{"formula": "ordered Ba₀.₅Ca₀.₅Se₃", "sg": "Amm2, #38", "xc": "r2SCAN+rVV10", "remark": "doubtful: the cell and its end members may not have kept one structure", "energy of mixing from BaSe3 and CaSe3 in the Cmcm structure [meV/atom]": 28.67}
{"formula": "coloradoite (HgTe)", "case": "ε_biax = +1.2% in the (001) plane", "xc": "r²SCAN", "volume [Å³ per atom]": 35.8, "expt.": "unstrained HgTe (F-43m): volume 33.50 Å³/atom (diffraction)"}
{"formula": "yttrium nickel silicide (YNi₂Si₂)", "sg": "I4/mmm, #139", "xc": "PET-OMAD-S (machine-learned potential)", "remark": "without LO-TO splitting", "highest zone-center phonon frequency [cm⁻¹]": 382}
{"formula": "Ti2PtN", "sg": "R-3m", "case": "on the lattice of Ti2RhN", "xc": "r²SCAN", "lowest optical phonon at the zone centre (negative if imaginary) [cm⁻¹]": 110.8, "resistivity from phonons at 300 K (in the basal plane) [μΩ cm]": 15.95, "resistivity from phonons at 300 K (along c) [μΩ cm]": 74.05, "electron-phonon coupling constant λ": 0.408, "electrons' mean free path at 300 K [nm]": 6.052}
{"formula": "magnesium platinum silicide (Mg₂PtSi₂)", "sg": "P4/mbm, #127", "xc": "mBEEF", "formation energy [eV per atom]": -0.49}
{"formula": "In₂SnSTe₂", "sg": "P3m1, #156", "xc": "SevenNet-0 (machine-learned potential)", "remark": "without LO-TO splitting", "highest zone-center phonon frequency [cm⁻¹]": 153}
{"formula": "SnPb3CGe3", "sg": "P3m1", "xc": "WC", "theoretical band gap [eV]": 0.00}
{"formula": "intermetallic TiNbVW", "sg": "F4̄3m, #216", "case": "at 1.5 GPa", "xc": "MACE-MPA-0 (machine-learned potential)", "remark": "without LO-TO splitting", "highest zone-center phonon frequency [cm⁻¹]": 253}
{"formula": "Ti4MoV3C4", "sg": "R3m", "xc": "HSE", "density of states within about 0.4 eV of the Fermi level [states/eV per atom]": 0.474}
{"formula": "AgH₃NI", "sg": "P2₁/m, #11", "xc": "GGA-PBEsol", "formation energy [eV per atom]": -0.40}
{"formula": "NiAs-type SnCu", "case": "ε_biax = +2.4% in the (101̄0) plane", "xc": "optB88-vdW", "remark": "without LO-TO splitting", "highest zone-center phonon frequency [cm⁻¹]": 164}
{"formula": "intermetallic Ta₃In", "sg": "P4/mmm, #123", "xc": "PET-OMAD-S (machine-learned potential)", "lowest optical phonon at the zone centre (negative if imaginary) [cm⁻¹]": 119.7}
{"formula": "Al2TaC3", "sg": "P-3m1", "xc": "GGA-PBEsol", "bulk modulus [GPa]": 230}
{"formula": "Na₂TlPSe₄", "sg": "I4̄2m, #121", "case": "at 4 GPa", "xc": "PET-OMat-S (machine-learned potential)", "volume [Å³ per atom]": 25.4}
{"formula": "ordered Zn₂AsI₀.₅Br₀.₅", "sg": "I4̄, #82", "xc": "SevenNet-0 (machine-learned potential)", "highest zone-centre vibration of the computed cell [cm⁻¹]": 234.7, "energy of mixing from Zn2AsBr and Zn2AsI in the I-42d structure [meV/atom]": 1.379}
{"formula": "Ra2SrHf2O7", "sg": "I4/mmm", "case": "on the lattice of Ba2SrHf2O7", "xc": "HSE", "remark": "without LO-TO splitting", "highest zone-center phonon frequency [cm⁻¹]": 795}
{"formula": "TiPtPdZn", "sg": "I-4m2", "xc": "BLYP", "density of states within about 0.2 eV of the Fermi level [states/eV per atom]": 0.733, "mean Fermi velocity [10⁵ m/s]": 1.752}
{"formula": "AlB2-type TiB2", "sg": "P6/mmm", "xc": "GGA-PBEsol", "resistivity times mean free path, ρλ (along c) [10⁻¹⁶ Ω m²]": 26.98}
{"formula": "BeAu₂SiTe₄", "sg": "I4̄, #82", "xc": "PET-OMat-S (machine-learned potential)", "bulk modulus [GPa]": 52}
{"formula": "Y2PtP", "sg": "Amm2", "case": "on the lattice of Ca2PtP", "xc": "HSE", "density of states within about 0.2 eV of the Fermi level [states/eV per atom]": 0.381, "mean Fermi velocity [10⁵ m/s]": 4.121}
{"formula": "intermetallic Pd₂In", "sg": "P1̄, #2", "xc": "GGA-PBEsol", "volume [Å³ per atom]": 16.1}
{"formula": "ordered Zr₀.₅Ti₀.₅GeO₄", "sg": "Immm, #71", "xc": "GGA-PBEsol", "volume [Å³ per atom]": 10.5}
{"formula": "Sc2InN", "sg": "P63/mmc", "xc": "PET-OMat-S (machine-learned potential)", "elastic constant C44 [GPa]": 51.92, "Poisson's ratio (Hill average)": 0.213, "longitudinal speed of sound in a polycrystal [km/s]": 5.640, "transverse speed of sound in a polycrystal [km/s]": 3.405, "elastic Debye temperature [K]": 432.4}
{"formula": "Y2ScAg3", "sg": "P4/mmm", "case": "on the lattice of Y2ScCu3", "xc": "r2SCAN+SOC", "theoretical band gap [eV]": 0.00}